Simulation summary

With MS1, we obtain for Ta5Rh [C2/m, no. 12] a volume of 17 Å³ per atom. With PBEsol, we obtain for Ga3BP4 [Cm, no. 8] a volume of 18 Å³ per atom. Calculations on WMo2Cr [F-43m, no. 216] with LDA yield a volume of 14 Å³ per atom. With PET-OMat-S (machine-learned potential), we obtain for AuSb [P21/m] a volume of 23 Å³ per atom. Calculations on CuAlSnS4 [I-4, no. 82] with HISS yield a volume of 22 Å³ per atom. Calculations on ordered Sc0.75Al0.25N [Pm-3m, no. 221] (P = 10 GPa) with WC yield a volume of 10 Å³ per atom. With PBE0, we obtain for ordered Sc0.5Al0.5N [R-3m, no. 166] (P = 7.5 GPa) a volume of 9 Å³ per atom. With EAM (force field), we obtain for Fe2Co2PtNi [P4/mmm] a volume of 12 Å³ per atom. Calculations on Ru2Al3 [P-3m1, no. 164] with LDA yield a volume of 15 Å³ per atom. Calculations on Ta5Nb [Cmmm, no. 65] with rev-vdW-DF2 yield a volume of 18 Å³ per atom. Calculations on Sr4SbTe2Cl [I4/mmm, no. 139] ((100) in-plane biaxial strain of -1.2%) with r²SCAN yield a volume of 36 Å³ per atom. With OFR2, we obtain for In3AlP4 [R3m] a volume of 24 Å³ per atom. With HSE06, we obtain for Nb3MoRu2 [P4/mmm, no. 123] a volume of 16 Å³ per atom. Calculations on Nb2Ni3Pt [C2] with PET-OMat-S (machine-learned potential) yield a volume of 14 Å³ per atom. With PBEsol, we obtain for Na2GeBr2Cl2 [Cmmm, no. 65] (+1% [010] uniaxial strain) a volume of 27 Å³ per atom. When K3Cu3P2 (R-3m) is measured, the volume is 23.53 Å³/atom (diffraction). Calculations on K3Cu3P2 [R-3m] with r²SCAN yield a volume of 23 Å³ per atom.